Computed values

- ordered PtSSe0.8Te0.2 (space group P3m1), neutral S monovacancy (site 5 of 5), 45-atom cell: GFN1-xTB (tight binding) density of states within about 0.4 eV of the Fermi level 0.311 states/eV per atom
- Sc2C3N6 (space group R32): r²SCAN energy of formation -0.9 eV per atom
- NiPd2 (100) (space group C2/m), 9.8 Å film: TASK work function 4.2 eV
- NbI3Br (space group C2/m): LDA (remark: doubtful: it includes the strain energy of another functional's geometry) energy of formation -0.9 eV per atom
- Au6Ag5In (space group Immm), (001) surface, 18.2 Å film: AM05 work function 4.3 eV
- BiNbO4 (space group P-1), Si substituting for Bi (6-fold site), 1 in 4: DSH calculated widest gap near the Fermi level 2.581 eV, calculated gap between filled and empty levels 2.581 eV, net spin moment of the cell 1 μB, largest spin moment on one atom 0.148 μB [expt.: undoped BiNbO4 (P-1): band gap = 3.36 eV (powder, diffuse reflectance)]
- HfMgO3 (10-11) (space group R-3), 17.5 Å film: WC (remark: doubtful: it includes the strain energy of another functional's geometry) surface energy 1.7 J/m²
- Pt5In, (010) film, about 8 Å thick ({110} on the underlying cubic axes): optB86b-vdW density of states within about 0.2 eV of the Fermi level 1.243 states/eV per atom
- Al2TiSrBa2O9 (space group P-3m1): MACE-MPA-0 (machine-learned potential) shear modulus (Hill average) 79.46 GPa, Young's modulus (Hill average) 203.6 GPa, elastic constant C11 267.8 GPa, elastic constant C12 104.1 GPa, elastic constant C13 96.75 GPa, elastic constant C33 266.4 GPa
- Ni3V (100) (space group Pmmn), 4.0 Å film: HSE06 density of states within about 0.2 eV of the Fermi level 0.575 states/eV per atom
- Sn2GeSi (space group I-42d), (110) surface, 6.4 Å film, hydrogen-capped: PBEsol+D3(BJ) electron affinity 3.5 eV
- Zn2MgSrF8 (space group Cmmm): vdW-DF calculated smallest direct gap 5.355 eV